First-principles data

Calculations on B3 MgSe with Meep, on r²SCAN with the gap of HSE06 yield a WGP extinction ratio at 193 nm of 29.7 dB and a transmission of the wire grid at 193 nm of 27 %.
With r2SCAN, we obtain for the Mn-Pd compound MnPd5 (P-62m) a ρ of 10.83 g/cc, a formation energy with respect to competing phases of 30 meV per atom and a cohesion energy of 4.18 eV/atom.
With r²SCAN+rVV10, we obtain for Al2GeSe (I-42d) an enthalpy of formation of -0.42 eV/atom.
With the Bethe-Salpeter equation for an X-ray absorption spectrum (on r²SCAN's bands), we obtain for SrYGa3O7 (strontium yttrium gallium oxide) (Cmm2) a BSE absorption cross-section at the first O K-edge peak of 0.91 Mb.
Calculations on Tm3Pd4Ge4 (thulium palladium germanide) (Immm) with r2SCAN yield an avg. imaginary dielectric constant from band-to-band transitions (800–2500 nm) of 21.3, a volume-normalized absorption cross-section of a small spherical particle in water, averaged over λ = 700–1350 nm of 6.0 μm² per μm³ and a volume-normalized absorption cross-section of a small spherical particle in water, averaged over λ = 400–700 nm of 12.8 μm² per μm³.
Calculations on MgSi23 (Pm-3n) with r2SCAN yield an enthalpy of formation of 0.12 eV/atom.
Calculations on TiLi2SiO5 (P4/nmm) with strained cells' stresses (r²SCAN+U) yield a longitudinal modulus CL as entered in AMSET of 205 GPa.
With G₀W₀@r²SCAN, we obtain for Ba7Nb4MoO20 (barium niobium molybdenum oxide) (P3m1) (start: r²SCAN) a smallest direct quasiparticle gap from G0W0 on top of r2SCAN of 4.70 eV and a minimum direct gap minus fundamental gap from G0W0 on top of r2SCAN of 0.04 eV.
With r2SCAN, we obtain for the (105) surface of Mn-Co-Al compound MnCo5Al4 (P4/mmm) an E_surf of 2.37 J/m2.
With Ziman's formula (on r²SCAN's electron-phonon coupling, with PBEsol's spin-orbit correction), we obtain for HfZr2C2 (hafnium zirconium carbide) (C2/c) a temperature coefficient of the phonon-limited resistivity at room temperature (r2SCAN, with any spin-orbit correction) of 0.441 % per K.
Calculations on NO2SbF6 (Cmmm) with HSE06 with spin-orbit coupling yield a ΔE_valley (VBM, HSE06) of 0.000 meV, a Rashba character of the spin texture around the conduction band minimum in HSE06 of 0.00 % and a proportion of Rashba-type spin texture at the VB edge calculated with HSE06 of 0.00 %.
With r²SCAN's bands fitted to HSE06's (with spin-orbit coupling), we obtain for Mg5Se4S (Cmc21) (temperature: 900, bands: hse06, carriers: electrons, doping: 19) a HSE06 band gap of the underlying bands, including spin–orbit coupling of 3.63 eV.
Calculations on rhombohedral MoLu6O12 (R-3) (temperature: 900, bands: hse06, carriers: electrons, doping: 19) with strained cells' levels (r²SCAN, without spin-orbit coupling) yield a deformation potential constant E1 for electrons of 1.1 eV.
With r2SCAN, we obtain for monoclinic WY2O6 an average volume per atom of 12.4 Å³/atom. Experimentally, WY2O6 (P212121) has a volume of 13.01 Å³/atom (diffraction).
With r²SCAN+rVV10, we obtain for CuAl2Se4 (copper aluminum selenide) (I-42m) a G-modulus of 21 GPa and an elastic modulus of 54 GPa.
Calculations on ScHf3N4 (Cmmm) with r2SCAN yield a bulk modulus B0 of 265 GPa.
Calculations on stranskiite (CuZn2As2O8) with Boltzmann equation in the hybrid HSE06 yield an off-diagonal share of the phonon thermal conductivity at room temperature calculated with HSE06 of 5.26 % and a mean fractional phonon linewidth ⟨Γ/ω⟩ at room temperature from HSE06 of 2.0 %.
With r²SCAN+DMFT at 600 K with a fixed double counting, we obtain for the Fe-Ir compound Fe5Ir3 (Cmmm) a DMFT luminous transmittance of a 10 nm thick metallic film of 16 %, a band gap in the paramagnetic state (DMFT optics) of 0.0 eV, a ∫σ_DMFT(ω)dω/∫σ_band(ω)dω for ħω below 0.5 eV of 58 %, an absorption coefficient at a wavelength of 5000 nm from dynamical mean-field theory of 37.7 per μm, a reflectivity at 5000 nm (DMFT) of 88 % and a share of incident solar energy absorbed by a flat surface in DMFT of 28.5 %.
Calculations on LaCuSe2 (lanthanum copper selenide) (P2_1/c) with r2SCAN yield an enthalpy of formation of -1.54 eV/atom.
Calculations on Nb2Co3Si (P63/mmc) with G₀W₀@r²SCAN yield an excited-electron lifetime at 2 eV from one-shot GW of 4.5 fs, an inelastic mean free path of electrons at 2 eV from one-shot GW of 1.4 nm, an inelastic mean free path of electrons at 5 eV from one-shot GW of 0.6 nm, a G0W0 hole lifetime at 2 eV of 3.2 fs and an inelastic scattering length of holes at 2 eV in the G0W0 approximation of 0.44 nm.
Calculations on ordered GaAs0.25P0.75 (P-43m) with r²SCAN, quasi-harmonic to first order yield a mean linear thermal expansion coefficient at room temperature from r2SCAN of 5.6 ppm/°C, a mean linear CTE (300–1000 K, r2SCAN) of 6.4 ppm/°C, a mode-averaged Grüneisen parameter at room temperature calculated with the r²SCAN functional of 0.79 and a (∂P/∂T)_V at room temperature (r2SCAN) of 1.39 MPa/K.
Calculations on Ca3SnSe4 (calcium tin selenide) (P4/mmm) with r2SCAN yield a lattice contribution to the thermal conductivity at room temperature, maximized over direction (Boltzmann equation, r2SCAN functional) of 3.78 W/mK.
With TASK, we obtain for Au2S3 (gold sulfide) (C2) a calculated Eg of 1.79 eV.
Calculations on Pr2Co15Ga2 (R-3m) with r2SCAN yield an enthalpy of formation of -0.03 eV/atom.
Calculations on Hf2(CN2)N2 (P-3m1) with HSE06 yield a largest eigenvalue of the κl tensor at room temperature (HSE06 + BTE) of 3.29 W/mK.
With HSEsol, we obtain for NaSmS2 (sodium samarium sulfide) (R-3m) (remark: 4f levels left out) a calculated direct gap Eg^dir of 3.75 eV and a calculated SOC-corrected band gap of 2.93 eV.
With r²SCAN+rVV10, we obtain for Li3Pd4Te (lithium palladium telluride) (Im-3m) a net spin moment of 0.00 μB/atom.
Calculations on the Sc-Cu compound ScCu2 (I4/mmm) with r2SCAN yield a net spin moment of 0.00 μB/atom.
Calculations on Ba2CaAs2 (barium calcium arsenide) (Ibam) with r²SCAN+rVV10 yield a κ_lat along the a axis at room temperature from the phonon Boltzmann equation in r2SCAN of 1.42 W/mK, a phonon thermal conductivity along b at room temperature from r²SCAN Boltzmann transport calculations of 1.11 W/mK, a lattice thermal conductivity κL in the c direction at room temperature from the phonon BTE with the r2SCAN functional of 1.67 W/mK, a cutoff MFP giving half of the total lattice thermal conductivity at room temperature by the BTE with the r2SCAN meta-GGA of 8.7 nm, a mean κ_lat at room temperature with no phonon–isotope scattering (r2SCAN phonon BTE) of 1.41 W/mK and a four-phonon contribution to the total scattering rate of heat-carrying phonons at room temperature (BTE, r2SCAN) of 10.5 %.
With strained cells' stresses (r²SCAN+rVV10), we obtain for Ba2ZnAs2 (barium zinc arsenide) (Ibam) a longitudinal modulus CL as entered in AMSET of 73 GPa.
With r²SCAN, from the optical spectrum, we obtain for HfNi2B2 (hafnium nickel boride) (I4/mmm) an ωp,intra of 4.95 eV.
With HSE06+D3, we obtain for BaCu2Se2 (barium copper selenide) (Pnma) a net spin moment of 0.00 μB/atom.